Computed values

Crystal; Space group; Case; Theory; Theoretical band gap [eV]; measured
1T-RhTe2; P-3m1; (10-10) surface, 6.8 Å film; PBEsol; 0.00; bulk RhTe2 (Pa-3): band gap 0 eV (a metal, no gap)
Bi4SSe3Te2; C2/m; sheet, 1 layer; PBE0@PBE; 1.86; -
gallium phosphide (GaP); -; -; PBE+D3(BJ); 1.65; band gap 2.2 eV (p-type)
RbKSn2O3; R-3m; -; SCAN; 1.25; -
hafnium zirconium nitride (Hf₃ZrN₄); Imm2, orthorhombic; (100) facet, 4.8 Å slab; r2SCAN; 0.00; -
(112̄0) Ca₂NH surface; P3̄m1, trigonal; 5.3 Å slab; HSE06; 1.22; -
WMoSTe2Se; Pmn21; -; r2SCAN; 0.70; -
lithium cadmium zinc phosphide (Li₂CdZnP₂); R3m, rhombohedral; (112̄0) facet, 6.3 Å slab; WC; 0.78; -
InGa2Al2As5; R3m; (11-20) surface, 4.0 Å film; LDA; 1.61; -
magnesium zinc selenide (MgZn₂Se₃); P3m1, trigonal; (112̄0) facet, 4.1 Å slab; HSE06; 3.51; -
lithium sulfide (LiS); P6̄2m, hexagonal; -; PBE+D3(BJ); 0.00; -
(101̄1) ilmenite TiCdO₃ surface; R3̄, rhombohedral; 4.3 Å slab; PBEsol; 2.39; TiCdO3 (R-3): band gap 4.0 eV (film, 151.04 nm, UV-Vis transmission)
B₄PN₃; P4̄3m, cubic; -; PBEsol; 1.59; -
Si5C2Ge3; Cm; (010) surface, 3.5 Å film; PBEsol; 0.59; -
(112̄0) wurtzite MgO surface; P6₃mc, hexagonal; 6.6 Å slab; r2SCAN+D4; 3.71; bulk MgO (NaCl type, Fm-3m): band gap 8.0 eV
(001) intermetallic PdSn₄ surface; Ccce, orthorhombic; 12.8 Å slab; PBEsol; 0.00; -